First-principles data

* Pb$_{2}$CdS$_{2}$Se (space group Cm, monoclinic): SevenNet-l3i5 (machine-learned potential) arithmetic mean of the Voigt and Reuss shear moduli 13.45 GPa, Hill-averaged Young's modulus 34.72 GPa, ν (Hill average) 0.290, longitudinal sound velocity v$_{l}$ (polycrystalline) 2.593 km s⁻¹, polycrystalline transverse sound velocity 1.409 km s⁻¹, Debye temperature derived from elastic moduli 155.3 K
* beta-Sn (space group I41/amd): MS-B86bl V/N 27 Å³/atom; vs measured: volume 27.05 Å³/atom (diffraction)
* TaNbCo$_{4}$B$_{4}$ (space group Cmmm, orthorhombic): r2SCAN meta-GGA ΔH$_{f}$ -0.5 eV atom⁻¹
* CdHg$_{3}$ZnTe$_{5}$ (space group R3m, rhombohedral): optB86b-vdW+U V/N 34 Å³/atom
* Sc$_{3}$AlN$_{4}$ (space group C2/m, monoclinic): r2SCAN meta-GGA V/N 11 Å³/atom
* EuSn$_{2}$ (space group P$\bar{3}$m1, trigonal): GGA-PBEsol net spin moment 2.3 Bohr magnetons per atom
* Au$_{2}$HgSiS$_{4}$ (space group I$\bar{4}$2m, tetragonal): r2SCAN meta-GGA mass density 7.082 g/cm^3, average distance from each atom to its closest neighbor 2.293 angstrom, a 5.627 angstrom, unit-cell parameter c 11.12 angstrom, ⟨d⟩ from the Au site to its 4 NNs 2.501 angstrom
* Y$_{3}$BiO$_{7}$ (space group Cmcm, orthorhombic): BLYP calculated bandgap energy 1.5 eV
* Ga$_{7}$PBi$_{6}$ (space group I$\bar{4}$m2, tetragonal): GGA-PBEsol lowest q = 0 optical phonon frequency ν$_{opt}$ (minus sign if imaginary) 24.91 cm⁻¹
* Ba$_{3}$La (space group P4/mmm, tetragonal): PET-MAD-S 1.6 (machine-learned potential) arithmetic mean of the Voigt and Reuss shear moduli 6.01 GPa, Hill-averaged Young's modulus 15.12 GPa, second-order elastic constant C$_{11}$ 13.00 GPa, second-order elastic constant C$_{12}$ 7.00 GPa, second-order elastic constant C$_{13}$ 10.18 GPa, second-order elastic constant C$_{33}$ 16.75 GPa
* Ti$_{2}$InB$_{2}$ (space group Cmmm, orthorhombic): r2SCAN meta-GGA calculated bandgap energy 0.0 eV
* indium monoselenide (space group C2/m, monoclinic), -4.5% uniaxial strain parallel to [001]: HSE06+D3 calculated minimum direct band gap 1.996 eV, energy relative to the unstrained structure 1.231 meV per atom, uniaxial tensile stress (negative in compression) -0.366 GPa; vs measured: unstrained InSe (rhombohedral, R3m): smallest direct gap 1.35 eV
* InGa$_{2}$BP$_{4}$ (space group Cm, monoclinic): HSE06 hybrid DFT V/N 19 Å³/atom
* LaIr2Ga2 (space group I4/mmm): GGA-PBEsol ΔH$_{f}$ -0.7 eV atom⁻¹
* NiRhSi$_{4}$ (space group P4/mmm, tetragonal): HSE03 (remark: doubtful) average DOS within approximately ±0.4 eV of the Fermi level 0.196 states/eV per atom
* Ag$_{3}$CuAu$_{2}$Sn$_{2}$ (space group Amm2, orthorhombic), same cell size and shape as Ag$_{3}$CuNi$_{2}$Sn$_{2}$: r2SCAN meta-GGA total EPC strength λ 0.294, electron mean free path at 300 K 15.23 nm